{"compound": "orthorhombic Tc2MnB", "space_group": "Cmcm", "system": "(011) surface", "method": "r2SCAN", "vacuum work function [eV]": 4.66}
{"compound": "hexagonal Ba5AuSb3", "space_group": "P63/mcm", "system": "(0001) surface", "method": "r2SCAN", "surface formation energy [J/m^2]": 0.45}
{"compound": "tetragonal Fe5GaAl4", "space_group": "P4/mmm", "method": "r2SCAN", "largest site-resolved magnetic moment [μ_B]": 2.53, "saturation magnetic polarisation Js [T]": 0.00, "absolute value of the spin polarization at EF [%]": 0.00, "ferromagnetic stabilization energy relative to the lowest competing magnetic order [meV per magnetic atom]": -119}
{"compound": "orthorhombic CoInF7", "space_group": "Pnma", "method": "r2SCAN+U+rVV10", "atomic volume [Å3/atom]": 12.9}
{"compound": "orthorhombic CsNa2YBi2", "space_group": "Pmmn", "method": "r2SCAN", "formation energy [eV atom⁻¹]": -0.70}
{"compound": "Sn2IrO6", "space_group": "Cmmm", "method": "r2SCAN+rVV10", "remark": "the magnetic order is undecided", "largest site-resolved magnetic moment [μ_B]": 0.34, "saturation magnetic polarisation Js [T]": 0.03, "absolute value of the spin polarization at EF [%]": 28, "ferromagnetic stabilization energy relative to the lowest competing magnetic order [meV per magnetic atom]": 0.0}
{"compound": "monoclinic SrBC2", "space_group": "P21/c", "method": "r2SCAN+rVV10", "ρ_calc [g/cc]": 3.74, "E_compound − E_competing phases [meV per atom]": 30, "E_coh [eV atom⁻¹]": 6.19}
{"compound": "L10 FePd", "space_group": "P4/mmm", "method": "PBEsol+DMFT at 600 K with a fixed double counting, paramagnetic", "band gap of the paramagnetic state from DMFT [eV]": 0.0, "largest equal-time local moment along one axis in DMFT [μ_B]": 2.93, "DMFT long-time local moment along one axis in the paramagnetic state, maximum over sites [μ_B]": 2.77}
{"compound": "Pt2CrTiO6", "space_group": "Cmmm", "method": "r2SCAN+U", "formation energy [eV atom⁻¹]": -1.73}
{"compound": "hexagonal Ti7CrGa4", "space_group": "P63/mmc", "method": "r2SCAN", "calculated bandgap [eV]": 0.00}
{"compound": "rhombohedral Sr3La3AgCo7O21", "space_group": "R3", "method": "r2SCAN", "atomic volume [Å3/atom]": 11.1}
{"compound": "tetragonal FePt2Cu", "space_group": "P4/mmm", "system": "double counting: fixed, bands: r2scan, kelvin: 600", "method": "r2SCAN+DMFT at 600 K with a fixed double counting", "percentage of magnetic-ion-derived states at the poorer edge of the DMFT gap Eg, reported as 0 if Eg is zero or set by a wide band [%]": 0.00, "DMFT average long-lived local moment per Fe atom [μ_B]": 2.78}
{"compound": "orthorhombic FeGa2", "space_group": "Fddd", "method": "r2SCAN", "atomic volume [Å3/atom]": 13.6}
{"compound": "tetragonal YCr", "space_group": "P4/nmm", "method": "r2SCAN", "largest site-resolved magnetic moment [μ_B]": 3.10, "saturation magnetic polarisation Js [T]": 0.06, "absolute value of the spin polarization at EF [%]": 38}
{"compound": "cubic NaZnIn3Bi4", "space_group": "P-43m", "method": "r2SCAN+rVV10", "bulk modulus [GPa]": 38}
{"compound": "Cr(OH)Cl2·H2O", "space_group": "I41", "method": "r2SCAN+U", "formation energy [eV atom⁻¹]": -1.30}
{"compound": "triclinic CsBaSi2NH6F22", "space_group": "P1", "method": "HSE06", "calculated smallest direct band-gap energy Eg,dir [eV]": 6.94}
{"compound": "monoclinic AuInHfO5", "space_group": "C2/m", "method": "r2SCAN", "atomic volume [Å3/atom]": 15.8}
{"compound": "SbO2", "space_group": "Pna21", "system": "(110) surface", "method": "r2SCAN", "surface formation energy [J/m^2]": 0.85}
{"compound": "ReFeSi", "space_group": "Ama2", "method": "r2SCAN", "atomic volume [Å3/atom]": 11.9}
{"compound": "orthorhombic Mg3MoN4", "space_group": "Pmn21", "method": "r2SCAN", "ρ_calc [g/cc]": 3.65, "E_compound − E_competing phases [meV per atom]": -82, "E_coh [eV atom⁻¹]": 4.74}
{"compound": "tetragonal TaGa2Ge2", "space_group": "P4mm", "method": "r2SCAN", "ρ_calc [g/cc]": 8.23, "E_compound − E_competing phases [meV per atom]": 217, "E_coh [eV atom⁻¹]": 4.22, "total DOS at the Fermi energy [per eV per atom]": 0.26}
{"compound": "W3S7", "space_group": "R-3m", "method": "r2SCAN+rVV10", "ρ_calc [g/cc]": 7.23, "E_compound − E_competing phases [meV per atom]": 324, "E_coh [eV atom⁻¹]": 5.17, "total DOS at the Fermi energy [per eV per atom]": 0.30}
{"compound": "orthorhombic CuCdSi3As5", "space_group": "Fdd2", "method": "r2SCAN+rVV10", "atomic volume [Å3/atom]": 21.7}
{"compound": "rhombohedral Mg2CoSe3", "space_group": "R-3m", "method": "r2SCAN+rVV10", "calculated bandgap [eV]": 0.63}
{"compound": "SiF4", "space_group": "I-43m", "method": "r2SCAN", "atomic volume [Å3/atom]": 15.5, "experiment": "volume 15.83 Å³/atom (diffraction)"}
{"compound": "Fe6WO12", "space_group": "R-3", "system": "transition: Néel", "method": "HSE06 fit to orders", "θCW (HSE06, fit to magnetic configurations) [K]": -576}
{"compound": "trigonal InSn2Te", "space_group": "P-3m1", "method": "r2SCAN+rVV10", "magnetic moment per atom [μB per atom]": 0.00}
{"compound": "rhombohedral Ca3Pm3TlSnN2", "space_group": "R-3m", "system": "(01-12) surface", "method": "r2SCAN+rVV10", "surface formation energy [J/m^2]": 1.16}
{"compound": "monoclinic CoPdS2", "space_group": "C2", "system": "double counting: fixed, bands: pbesol, kelvin: 600", "method": "PBEsol+DMFT at 600 K with a fixed double counting", "percentage of magnetic-ion-derived states at the poorer edge of the DMFT gap Eg, reported as 0 if Eg is zero or set by a wide band [%]": 0.00}
{"compound": "trigonal AlSi3C3N", "space_group": "P3m1", "method": "r2SCAN", "calculated bandgap [eV]": 3.04}
{"compound": "ThMn3Al2", "space_group": "P6/mmm", "method": "r2SCAN", "shear modulus [GPa]": 59, "Young's modulus of elasticity [GPa]": 141}